Computed values

[r²SCAN] Ba₂In₂Se₅ (Pbca): lattice constant a = 12.368 Å, lattice constant b = 13.800 Å, lattice constant c = 13.324 Å [experiment: a = 12.225, b = 13.657, c = 13.182 Å (diffraction, on the paper's own axes)]
[rVV10] KSb (P21/c): lattice constant a = 7.209 Å, lattice constant b = 7.011 Å, lattice constant c = 13.434 Å, cell angle β = 115.34 degrees [experiment: a = 7.156, b = 6.917, c = 13.355 Å (diffraction, on the paper's own axes)]
[r2SCANh] TaCl₅ (C2/m): volume = 29 Å³ per atom [experiment: volume = 26.38 Å³/atom (193 K, diffraction)]
[optB88-vdW] CsSCN (Pnma): longitudinal speed of sound = 2.78 km/s, transverse speed of sound = 1.35 km/s, Debye temperature = 149 K [experiment: Debye temperature = 132 K (from elastic constants, from room-temperature ultrasonic elastic constants)]
[r2SCAN0] Bi₂O₂Se (I4/mmm): electronic permittivity = 9.51 [experiment: electronic permittivity = 13.3 (single crystal, in the basal plane, infrared reflectivity fit)]
[r2SCAN0] Sr₂Bi₂O₅ (Pnma): lattice constant a = 14.364 Å, lattice constant b = 6.149 Å, lattice constant c = 7.632 Å [experiment: a = 14.307 Å (powder XRD, on the paper's own axes)]
[r2SCAN+rVV10] fayalite (Fe₂SiO₄): theoretical least direct gap = 0.44 eV
[PBE0] V (Im-3m): spin moment of V = 0.59 μB
[HSE06+D3] cubic SiB₆ (remark: D3 may have made this false): energy of formation = 0.5 eV per atom [experiment: SiB6 (phase not stated): formation enthalpy = -122 kJ/mol]
[B3LYP] BaDy₂CuO₅ (Pnma) (remark: 4f moments left out): spin moment of Cu = 0.67 μB
[PBE0] Bi2CdS4 (C2/m): volume = 26 Å³ per atom
[vdW-DF-cx] sulvanite Cu3NbSe4 (P-43m): volume = 22 Å³ per atom
[SCAN] orthorhombic CrAs (remark: in its own antiferromagnetic order): net moment = 0.0 μB per atom [experiment: CrAs (zincblende, F-43m): saturation moment per atom = 1.5 μB (film, 300 K, epitaxial on GaAs(001), field in plane, SQUID magnetometry)]
[G0W0 from PBE] hexagonal La2O2S (P-3m1), on the r2SCAN structure: theoretical band gap = 4.6 eV
[DFT-LDA] LaPd2As2 (I4/mmm): longitudinal speed of sound = 4.56 km/s, transverse speed of sound = 2.24 km/s, Debye temperature = 281 K [experiment: Debye temperature = 261 K (calorimetric, low-temperature specific heat)]
[revTPSS] IrSi₃ (P6₃mc): energy of formation = 0.0 eV per atom
[HISS] KSi₂P₃ (C2/c), r²SCAN-relaxed geometry: theoretical least direct gap = 2.08 eV
[r2SCAN+rVV10, corrected for spin-orbit coupling] Li₂PbGeS₄ (I4̄2m): energy of formation = -0.9 eV per atom
[r2SCAN0] NaI (Fm3̄m): volume = 34 Å³ per atom [experiment: volume = 33.90 Å³/atom (diffraction)]
[G0W0 from r2SCAN] Ga2SnGeS6 (Fdd2), on the r2SCAN+rVV10 structure: theoretical band gap = 2.6 eV
[PBE+D3] PbO (P4/nmm) (remark: of the electrons alone, at long wavelengths): refractive index = 2.56, birefringence = 0.139 [experiment: refractive index = 2.61 (litharge, average index), size of the birefringence = 0.13 (litharge, at 671 nm, ordinary minus extraordinary index, Li light)]
[HSEsol] C16 Zr2Ni (I4/mcm) (remark: from a calculation that gave no moduli): elastic constant C11 = 172 GPa, elastic constant C12 = 160 GPa, elastic constant C13 = 87.0 GPa, elastic constant C33 = 180 GPa, elastic constant C44 = 23.6 GPa, elastic constant C66 = -2.7 GPa [experiment: C11 = 154.77 GPa (single crystal, 293 K), C12 = 128.2 GPa (single crystal, 293 K), C13 = 85 GPa (CuAl2 (C16) type), C33 = 147 GPa (CuAl2 (C16) type), C44 = 23.99 GPa (single crystal, 293 K), C66 = 9.66 GPa (single crystal, 293 K)]
[DFT-LDA] CoPS3 (C2/m): volume = 16 Å³ per atom
[r2SCAN+D4] PdCrO₂ delafossite: energy of formation = -1.7 eV per atom
[vdW-DF3-opt2] NaCl-type SrTe: energy of formation = -1.8 eV per atom
[HSE] Mn₃Ta₂O₈ (I4₁/a): volume = 12 Å³ per atom [experiment: volume = 11.81 Å³/atom (100 K, diffraction)]
[vdW-DF-cx] α-Cd₃As₂ (I4₁/acd): lattice constant a = 12.628 Å, lattice constant c = 25.486 Å [experiment: a = 12.67, c = 25.48 Å (α, body-centered tetragonal, single crystal, X-ray Weissenberg photographs)]
[HSE] NaH₃Se₂O₆ (P2₁/c): energy of formation = -1.0 eV per atom [experiment: formation enthalpy = -1316.6 kJ/mol (single crystal, 298.15 K, solution/reaction calorimetry)]
[optB88-vdW] orthorhombic Sb₂Se₃ (Pnma): energy of formation = -0.3 eV per atom [experiment: formation enthalpy = -127 kJ/mol, or -0.263 eV/atom (orthorhombic)]
[RPBE] CsCuS6 (P-1) (remark: it relaxed far from the starting structure): energy of formation = -0.3 eV per atom
[OFR2] NaSb (P2₁/c): lattice constant a = 6.697 Å, lattice constant b = 6.256 Å, lattice constant c = 12.269 Å, cell angle β = 117.41 degrees [experiment: a = 6.8, b = 6.34, c = 12.48 Å (experimental cell quoted from Crystal Structures 1, on the paper's own axes)]
[BEEF-vdW, with its ensemble's spread] AlB2-type LuB₂: energy of formation = -0.7 eV per atom